HSE06 predicts that K4NaCl5 (space group R-3m) has a computed band-gap energy of 6.5 eV.

r2SCANh gives K2PtAs2 (space group Cmcm) a computed band-gap energy of 1.1 eV.

HSE06 predicts that W3MoS8 (space group P-6m2) has a computed band-gap energy of 1.3 eV. Measurements on Mo0.25W0.75S2 (alloy, P63/mmc) find an optical gap of 1.9 eV (1 layer, reflectance contrast at room temperature).

HSE06 gives LiCrTiO4 (space group Imma) a computed band-gap energy of 3.5 eV.

HSE06 predicts that Sr2CaTi3O9 (space group P4/mmm) has a computed band-gap energy of 3.4 eV.

GW (G0W0 from HSE06) predicts that HoTa7O19 (space group P-6c2) (remark: 4f levels left out) has a computed band-gap energy of 5.5 eV.

r2SCAN+rVV10 gives phase Egg (AlSiO3(OH)) a computed band-gap energy of 6.9 eV.

r2SCAN predicts that CaW3O9 (space group P21/m) has a computed band-gap energy of 0.0 eV.

r2SCAN+U predicts that Mn2FeTaO6 (space group R3) has a computed band-gap energy of 1.9 eV.

r2SCAN gives NiAs-type RhBi a computed band-gap energy of 0.0 eV. As measured, RhBi (P63/mmc) has a band gap of 0 eV (B8_1, a metal, no gap).

r2SCAN+rVV10 gives SbAsSe3 (space group Pnma) a computed band-gap energy of 0.7 eV.

HSE06 gives MgZr(BO3)2 (space group R-3) a computed band-gap energy of 6.1 eV.

HSE06 predicts that Cu3BS4 (space group I-42m) has a computed band-gap energy of 0.0 eV.

HSE06 gives Y11Rh4In9 (space group Cmmm) a computed band-gap energy of 0.0 eV.

HSE06 with spin-orbit coupling gives cubic GeSe a computed band-gap energy of 0.1 eV. Experiment gives GeSe (Pnma) a band gap of 1.08 eV (powder, optical reflectance).

r2SCAN predicts that Li2SrCl4 (space group I-4) has a computed band-gap energy of 6.0 eV.